crystal; space group; system; theory; remark; result; measured
PdAu4SnAs2; Immm; -; HSE06; -; density of states within about 0.4 eV of the Fermi energy 0.342 states/eV per atom; -
Hf5Mn4Ru(1 1 0) surface; P4/mmm; 6.7 Å film; PBEsol; -; workfunction 4.43 eV; -
LaNiCuGa; R3m; (11-20) surface, 8.4 Å film; r2SCAN+rVV10; -; workfunction 3.71 eV; -
PtAu2Zn; P4/mmm; neutral Zn vacancy (V(Zn)), 32-atom cell; PBEsol; -; density of states within about 0.4 eV of the Fermi energy 0.248 states/eV per atom; -
RuPdGa2; Fm-3m; Ru-site Co (Co(Ru)), 1 in 8; r2SCAN+rVV10; -; energy of substitution 0.56 eV; -
ScZn2Ga2; I4/mmm; -; MACE-MPA-0 (machine-learned potential); -; volume 17.4 A^3/atom; -
Sc2Ni6Si; C2/m; (100) surface, 8.3 Å film; BEEF-vdW; doubtful: it includes the strain energy of another functional's geometry; surface energy 1.90 J/m^2; -
LaTaO4; C2/c; -; vdW-DF-cx; -; volume 13.7 A^3/atom; LaTaO4 (Cmc21): volume = 13.63 Å³/atom (diffraction)
MgAg3Ga3; R-3; (10-11) surface, 12.2 Å film; r2SCAN; -; workfunction 4.16 eV; -
Cs5CuO2Te; P4/mmm; Zn substituting for Cu, 1 in 4; r2SCAN; -; energy of substitution 0.18 eV; -
chalcopyrite MgSiP2; I-42d; -; r2SCAN+D3(BJ); -; computed E_gap 1.57 eV; band gap = 2.34 eV (chalcopyrite, UV-vis-NIR transmittance)
CdHgSTe; P3m1; neutral Cd on the Te site (Cd(Te)) (site 3 of 3), 36-atom cell, from the pure elements; r2SCAN; -; ΔE_f 2.30 eV; -
YPtAg2; I4/mmm; -; PBEsol; -; ΔH_f -0.58 eV per atom; -
β-Ti3Au; -; Au-site vanadium, 1 in 8; HSE06; -; density of states within about 0.4 eV of the Fermi energy 0.791 states/eV per atom; -
ZnIn2TiO6; R3; neutral In vacancy (V(In)) (site 2 of 2), 40-atom cell; HSE06; -; "mean radial displacement of the defect's first coordination shell (positive outward) 0.176 Å; maximum host-atom displacement 0.459 Å"; -
Y4Ru3Rh; P4/mmm; Co substituting for Ru (site 2 of 3), 1 in 12; HSE06; -; density of states within about 0.4 eV of the Fermi energy 0.464 states/eV per atom; -
YPd3AuB; P6/mmm; Lu substituting for Y (18-fold site), 1 in 6; r2SCAN; -; energy of substitution 0.18 eV; -
NiCu5; P-3m1; (10-10) surface, 8.7 Å film; HISS; doubtful: it includes the strain energy of another functional's geometry; surface energy 1.37 J/m^2; -
ordered Ga0.4Al0.6(10-11) surface; R-3m; 10.0 Å film; HSE06; -; computed E_gap 0.00 eV; -
Pt3TeS2Se3; Cm; -; HSE06+D3(BJ); doubtful: it includes the strain energy of another functional's geometry; ΔH_f -0.45 eV per atom; -
Ti8ZnSb2(0 0 1) surface; C2/m; 19.1 Å film; HSE06; -; workfunction 3.82 eV; -
VGaO3; Cmcm; -; PBEsol+DMFT; not the ground state; "largest persistent d-electron local moment in the paramagnet 1.970 μB; largest unscreened (instantaneous) d-shell local moment 2.155 μB"; -
ordered Li2Te0.75S0.25; Pm-3m; -; r2SCAN; -; hole eff. mass (directional harmonic avg.) 0.526 m_0; -
Ni3Pd3C2; C2; -; r2SCAN; -; "average nearest-neighbor distance around Ni (CN = 2) 1.865 Å; average nearest-neighbor distance around Pd (CN = 2) 2.085 Å"; -